Calculated properties

Mo2S3Se (P3m1), neutral S vacancy (site 3 of 3), 24-atom cell | vdW-DF-C09 | computed E_LUMO − E_HOMO 0.031 eV
WMo2VS8 (Pmm2) | r²SCAN+D3(BJ) | E_form -1.03 eV/atom
zinc-blende HgSe (F-43m), (1 1 0) surface plane, 10.9 Å thick film | HSE | computed lowest direct band-gap energy E_dir 1.014 eV; vs measured: bulk HgSe (F-43m): band gap 0.0 eV (zero-gap material)
CuNi11Al4 (Pm-3m) | EAM (force field) | compression modulus 110 GPa
InBi (P4/nmm), (1 0 0) surface plane, 14.7 Å thick film | WC | computed band-gap energy 0.00 eV
SiO2, (110) film, about 11 Å thick | GGA-PBE | VBM depth below vacuum 7.88 eV
InS (P6_3/mmc) | PBE+D3(BJ) | average volume per atom 26.3 Å^3/atom; vs measured: InS (Pnnm): volume 23.29 Å³/atom (diffraction)
ZrTi2N3 (P-3m1), Ta substituting for Zr, 1 in 4 | MACE-MPA-0 (machine-learned potential) | substitution energy E_sub 1.24 eV
InGaS2 (R3m), sheet, layer number N = 1 | PBE+D3(BJ) | computed band-gap energy 2.01 eV
Sn4S5Se3 (P1), neutral S interstitial, 24-atom cell | PBE+D3(BJ) | greatest distance moved by any host atom 0.428 angstrom
WMoSe4 (P-6m2), neutral Mo vacancy, under +0.75% of biaxial strain in the (0001) plane, 24-atom cell, from the pure elements | optB88-vdW (remark: doubtful: it includes the strain energy of another functional's geometry) | defect formation energy 4.76 eV
TaMoN2 (P-3m1) | SevenNet-0 (machine-learned potential) | average volume per atom 10.6 Å^3/atom
Mo (Im-3m), (110) surface, 19.8 Å film | spline MEAM (force field) | surface energy γ 2.62 J m⁻²; vs measured: Mo (Im-3m): mean surface energy 1.96 J/m² (solid-vapor, at the melting point)
Hf2ZrCN2 (P3m1), neutral hafnium-on-zirconium antisite (Hf_Zr), supercell size: 24 atoms | GGA-PBEsol | mean density of states in a window of roughly ±0.4 eV centred on E_F 0.279 states/eV per atom
MoAlB MAB phase | DFT-LDA | mean density of states in a window of roughly ±0.4 eV centred on E_F 0.231 states/eV per atom
Ca2PtZn (Amm2), (010) surface, 6.3 Å film | GGA-PBE | WF 3.31 eV